| formula | space group | system | theory | result | observed |
|---|---|---|---|---|---|
| aluminum indium phosphide AlIn3P4 | P-43m | -3% strain along [111], no Poisson relaxation | WC | computed band gap 1.12 eV | AlIn3P4 (alloy, P63mc): band gap = 2.05 eV (nanostructure, 300 K, cathodoluminescence) |
| Sc3SeP2 | Immm | - | DFT (PBEsol) | density of states within about 0.2 eV of the Fermi level 0.286 states/eV per atom; shear modulus (Hill average) 68.16 GPa; Young's modulus (Hill average) 166.7 GPa; Poisson's ratio (Hill average) 0.223; longitudinal speed of sound in a polycrystal 6.821 km/s; transverse speed of sound in a polycrystal 4.074 km/s | - |
| ScZrPd4Ga2 | P-6m2 | - | DFT (PBEsol) | lowest optical phonon at the zone centre (negative if imaginary) 70.18 cm⁻¹; resistivity from phonons at 300 K (in the basal plane) 26.15 μΩ cm; resistivity from phonons at 300 K (along c) 56.24 μΩ cm; electron-phonon coupling constant λ 0.551; electrons' mean free path at 300 K 4.067 nm | - |
| Rb2CaCl2Br2 | I4/mmm | - | r²SCAN+rVV10 | computed band gap 5.13 eV | - |
| GaTaO4 | Cmmm | +3% uniaxial strain along [010] | SevenNet-l3i5 (machine-learned potential) | volume 11.5 Å³ per atom | - |
| zinc rhodium copper silicide ZnRhCuSi | F-43m | - | HSE06 hybrid DFT | lowest optical phonon at the zone centre (negative if imaginary) 133.2 cm⁻¹ | - |
| K2SCl4IBr | I4 | - | PET-OMAD-S (machine-learned potential) | highest zone-centre vibration of the computed cell 334.2 cm⁻¹; energy of mixing from K2SCl4Br2 and K2SCl4I2 in the I4/m structure 3.436 meV/atom | - |
| BaInGa3 | I-4m2 | +1% biaxial strain in the (001) plane | r2SCAN meta-GGA | volume 24.5 Å³ per atom | - |